Computed values

Crystal  Symmetry  System  Method  Remark  Cell volume per atom [A^3/atom]  experimental value
Sr6S5Se  C2/m, No. 12  -  r2SCAN  -  28  -
ScPdCuGe2  I-4m2, No. 119  biaxially strained by -3.6% in the (001) plane  WC  -  16  -
In4Al2P3Sb3  P3m1, No. 156  -0.8% [11-20] uniaxial strain  mBEEF  -  28  -
AuPt3  I4/mmm, No. 139  -  HSE06  -  16  -
AgIn2AsS2  I-4m2, No. 119  -  PBEsol  -  25  -
SrPd2GeP  I4mm, No. 107  -  r2SCAN-L  -  19  -
Sc2PN  R-3m, No. 166  -  MACE-MPA-0 (machine-learned potential)  -  15  -
Rb2PtC2  P-3m1, No. 164  -  rMS-RPBEl  -  28  volume 26.08 Å³/atom (diffraction)
SrMo2Si2C  P4/mmm  -  r2SCAN  -  17  -
Pt2AuZn3  P4/mmm  at 1.5 GPa  HSE06  -  15  -
La2STeH2  P-3m1, No. 164  -  PBEsol  -  20  -
InB3N3P  R3m, No. 160  -  HSE12s  -  9  -
Y4BNS2  P2/m, No. 10  -  LDA  -  18  -
As3PTe6  Pm, No. 6  -  BEEF-vdW  -  31  -
Fe2Ga3  P-3m1, No. 164  -  PET-OMat-S (machine-learned potential)  -  15  -
Cu2Ga2Se3S  C2  at 4 GPa  LDA  -  19  -
La2Pt4ZnAg3  C222, No. 21  biaxially strained by +2% in the (100) plane  r2SCAN  -  21  -
Ti4ZnInN2  P-6m2, No. 187  -1% [1-100] uniaxial strain  HSE06  -  14  -
TiVW  P4/nmm, No. 129  -  vdW-DF2  -  16  -
SnPbGe2Si8  P1  -  HSE06  -  23  -
TiP4  C2/m, No. 12  -  PBEsol  -  16  -
MgAlB4  P6/mmm, No. 191  superlattice with a 2 + 2 repeat  r2SCAN-L  -  9  -
Cs2CdSnI6  Fm-3m, No. 225  -  WC  -  44  -
indium(III) nitride (InN)  -  biaxially strained by -1.5% in the (10-10) plane  PET-OMAD-S (machine-learned potential)  -  15  unstrained InN (P63mc): volume 15.39 Å³/atom (diffraction)
Ti3WAl2  P-3m1  -  EAM (force field)  -  18  -
BaVZnF6  P312, No. 149  -  r2SCAN  -  16  -
hexagonal beryllium nitride  -  biaxially strained by +2.4% in the (0001) plane  PET-OMAD-S (machine-learned potential)  -  7  unstrained Be3N2 (Ia-3): volume 6.75 Å³/atom (diffraction)
FePd2Cu  P4/mmm, No. 123  +0.75% [001] uniaxial strain  HSE06  doubtful: the cells may be in different spin or electronic states, so their differences needn't come from the stated change  14  -
oxygen (O)  P42/mnm, No. 136  -  LDA  -  15  -
Ba2SrPbPt2O6  Cm  +1.6% biaxial strain in the (010) plane  r2SCAN  -  17  -
Ti2Co  I4/mcm, No. 140  -  PBEsol  -  14  Ti2Co (Fd-3m): volume 12.70 Å³/atom (diffraction)
rhombohedral KNbO3  R3m  +2.4% biaxial strain in the (11-20) plane  PBEsol  -  13  unstrained KNbO3 (P4mm): volume 12.98 Å³/atom (diffraction)